Calculated properties

PET-OMAD-S (machine-learned potential) predicts that AlGaIn2N4 (space group Pc, no. 7) has an enthalpy of mixing ΔH_mix from the Pmn21 end members GaAl3N4 and GaIn3N4 of 1.419 meV per atom. PET-OMat-S (machine-learned potential) gives B2NP (space group P-4m2, no. 115) (under biaxial strain of +2.4% in the (001) plane) a volume of 9.1 Å3/atom. HSE12s gives AlCuGaTi (space group Pmmm, no. 47) (with the lattice vectors of HfCuGaAl) a near-Fermi-level density of states (DOS, window half-width ≈ 0.2 eV) of 0.343 states/eV per atom and a Fermi-surface average of v_F of 5.895 10⁵ m/s. DFT-PBEsol predicts that Al3AsGaP3 (space group Pm, no. 6) has a computed E_g of 1.27 eV. PET-OMAD-S (machine-learned potential) predicts that MoSi2-type PdTi2 (space group I4/mmm, no. 139) ([100] axis strained uniaxially by -1.5%) has a volume of 15.5 Å3/atom. Experiment gives unstrained PdTi2 (I4/mmm) a volume of 16.00 Å³/atom (diffraction). DFT-PBEsol predicts that Ag3Te2 (space group P4mm, no. 99) has a minimum optical phonon frequency ω_min at the Γ point (imaginary modes negative) of 56.46 cm^-1, a phonon-induced electrical resistivity parallel to the basal plane at 300 K of 29.32 μΩ-cm, an e-ph resistivity at 300 K (I ∥ c) of 38.62 μΩ-cm, a λ of 0.302 and a conduction-electron mean free path at 300 K of 7.218 nm. DFT-PBEsol gives Ag3PS4 (space group P-43m, no. 215) (under biaxial strain of +1.5% in the (111) plane) a total energy per atom referenced to zero strain of 2.407 meV per atom and an average in-plane normal stress (+ tensile, − compressive) of 1.227 GPa. DFT (LDA) predicts that PdSn2 (space group Fm-3m, no. 225) has a ΔE_f of -0.44 eV atom⁻¹. As measured, PdSn2 (I41/acd) has a formation enthalpy of -150 kJ/mol (at 300 K, by direct drop calorimetry). DFT-PBEsol gives Nb3CrRu4 (space group Im-3m) a net spin moment of 0.47 μ_B/atom. DFT-PBEsol gives Cd4HgZnTe6 (space group P3m1) a minimum optical phonon frequency ω_min at the Γ point (imaginary modes negative) of 16.86 cm^-1. DFT-PBEsol gives Zr3FeRh2 (space group P4/mmm) a shear sound speed (polycrystalline) of 1.971 km s⁻¹ and an elastic-constant Debye temperature T_D of 260.3 K. DFT (LDA) gives N4Nb2TaTi (space group P4mm, no. 99) a near-Fermi-level density of states (DOS, window half-width ≈ 0.2 eV) of 0.440 states/eV per atom. rev-vdW-DF2 gives Ge2SiW3Zr3 (space group P-62m, no. 189) (remark: doubtful: it includes the strain energy of another functional's geometry) a ΔE_f of -0.43 eV atom⁻¹. PBEsol+DMFT gives Co3La2Ni (space group R-3m, no. 166) a maximum long-time d-shell magnetic moment in the paramagnetic phase of 0.419 μB, an instantaneous d-shell moment (maximum over sites) of 1.501 μB and a mass enhancement factor of 1.706. PBEsol on HSE06 bands + SOC gives HfN2Zn (space group P3m1, no. 156) (under an applied pressure of 15 GPa) an isotropic average of the electron mobility at T = 300 K of 20.73 cm²/Vs, a μ_e in the basal plane at 300 K of 27.08 cm²/Vs, an electron mobility parallel to c at 300 K of 8.040 cm²/Vs, a Tr(μ_h)/3 at T = 300 K of 159.7 cm²/Vs, an in-plane (ab) hole mobility at 300 K of 196.2 cm²/Vs and a μ_h along c at 300 K of 86.53 cm²/Vs. DFT-PBEsol gives CSn (space group Cm, no. 8) a near-Fermi-level density of states (DOS, window half-width ≈ 0.4 eV) of 0.274 states/eV per atom and a Γ-point frequency of the computational cell's topmost phonon branch of 1117 cm^-1. DFT-PBEsol gives Mg2MoO5 (space group Cmcm, no. 63) a computed lowest direct bandgap of 2.136 eV. DFT-PBEsol gives CaSe4Sn3 (space group Pm-3m, no. 221) a ΔE_f of -0.84 eV atom⁻¹. DFT-HSE06 gives MoPtRhW (space group Pmmm, no. 47) (remark: without LO-TO splitting) an ω_max(Γ) of 227 cm^-1. DFT (LDA) predicts that Al2N3Sc (space group Cmc21, no. 36) (remark: doubtful: it includes the strain energy of another functional's geometry) has a ΔE_f of -1.98 eV atom⁻¹. DFT-PBEsol predicts that Mg5S4Te (space group I-4m2, no. 119) has a minimum optical phonon frequency ω_min at the Γ point (imaginary modes negative) of 47.45 cm^-1. rVV10 predicts that InGaAl4Te6 (space group Cm) has a ΔE_f of -0.35 eV atom⁻¹. DFT (LDA) gives NbCo3 (space group Fmmm) a near-Fermi-level density of states (DOS, window half-width ≈ 0.4 eV) of 1.324 states/eV per atom, a spin polarisation in the vicinity of the Fermi level of -11.28 % and a largest atomic spin magnetic moment of 0.635 μB. DFT-PBEsol predicts that Ag2InSn3 (space group Fmm2, no. 42) has a volume of 22.7 Å3/atom. DFT-r2SCAN predicts that Ag3La2Pt4Zn (space group C222, no. 21) (under biaxial strain of +1% in the (100) plane) has a volume of 20.7 Å3/atom. HISS gives Ba2O6SnTa (space group P4/mmm, no. 123) ([110] axis strained uniaxially by -1.5%) a near-Fermi-level density of states (DOS, window half-width ≈ 0.2 eV) of 0.082 states/eV per atom, a total energy per atom referenced to zero strain of 2.408 meV per atom and a uniaxial stress σ (positive in tension) of -3.663 GPa. DFT-HSE06 predicts that BCuTi (space group P-3m1, no. 164) (remark: doubtful: it includes the strain energy of another functional's geometry) has a ΔE_f of -0.49 eV atom⁻¹. LMBJ gives Al5PSb4 (space group I-4) a direction-averaged hole mass m_h (harmonic mean) of 0.296 m_e. vdW-DF3-opt2 predicts that Li2BaCaBi2 (space group P-3m1) has a computed E_g of 0.18 eV. HISS predicts that Pb2Se2SnTe (space group P-3m1, no. 164) (under biaxial strain of +1.5% in the (10-10) plane) has a volume of 30.6 Å3/atom. HSE06+D3(BJ) predicts that At3In (space group C2/m, no. 12) has a bulk modulus B_0 of 17 GPa. PET-OMat-S (machine-learned potential) gives As2CdCu2Sr (space group P-3m1, no. 164) a minimum optical phonon frequency ω_min at the Γ point (imaginary modes negative) of 69.10 cm^-1.